Computed values

At the optB88-vdW level, NaNO2 (Imm2, orthorhombic) shows an elastic modulus C33 of 71.7 GPa, an elastic modulus C44 of 14.1 GPa and an elastic modulus C66 of 8.6 GPa. At the AM05 level, antifluorite K2O shows a theoretical Eg of 1.95 eV. Measurements on SrO2 (I4/mmm) find a formation enthalpy of -156.4 kcal/mol (single crystal, 298 K). At the DFT-HSE06 level, SrO2 (I4/mmm, tetragonal) shows an E_f of -1.90 eV per atom. In experiments on CoSb3 (Im-3), the shear modulus is 57 GPa (skutterudite, 298 K, 95% dense), the Young's modulus is 148 GPa (skutterudite, 298 K, 99% dense) and the Poisson's ratio is 0.2 (skutterudite, 298 K, 99% dense). According to r2SCAN+rVV10, CoSb3 skutterudite has an effective isotropic shear modulus μ of 67.3 GPa, an effective isotropic Young modulus Y of 164 GPa, a Poisson coefficient ν in the isotropic approximation of 0.216, an elastic modulus C11 of 208 GPa, an elastic modulus C12 of 40.1 GPa and an elastic modulus C13 of 40.1 GPa. As measured, Zr2La2O7 (Fd-3m) has a = 10.793 Å (298 K). According to r2SCANh, Zr2La2O7 pyrochlore has a lattice constant a of 10.796 angstrom. Experiment gives FePS3 (C2/m) a volume of 19.73 Å³/atom (diffraction). At the r2SCAN+rVV10 level, FePS3 (C2/m, monoclinic) shows an atomic volume of 19.3 Å³ per atom. Experimentally, Er (P63/mmc) has a saturation moment per atom of 9.1 μB. At the vdW-DF2 level, Er (P63/mmc, hexagonal) (remark: 4f moments left out) shows a magnetization M of 0.00 Bohr magnetons per atom. Experimentally, RbPb2Cl5 (P21/c) has a band gap of 4.83 eV (monoclinic). At the B3LYP level, RbPb2Cl5 (P21/c) shows a theoretical Eg of 4.79 eV. In experiments on TaB2 (P6/mmm), a = 3.078 Å (hexagonal). According to AM05, AlB2-type TaB2 (P6/mmm) has a lattice constant a of 3.086 angstrom and a cell parameter along the c axis of 3.270 angstrom. According to vdW-DF3-opt2, beta-TiBa2O4 has a lattice constant a of 6.120 angstrom, a unit cell dimension b of 7.657 angstrom, a cell parameter along the c axis of 11.813 angstrom and a crystallographic angle β of 117.43 deg. Experimentally, Pd3Hf (P63/mmc) has a volume of 15.57 Å³/atom (diffraction). According to DFT-PBEsol, D024 Pd3Hf (P63/mmc, hexagonal) has an atomic volume of 15.4 Å³ per atom. In the lab, RhSi (P21/c) shows a volume of 13.04 Å³/atom (diffraction). According to r2SCAN+rVV10, RhSi (P21/c, monoclinic) has an atomic volume of 13.1 Å³ per atom.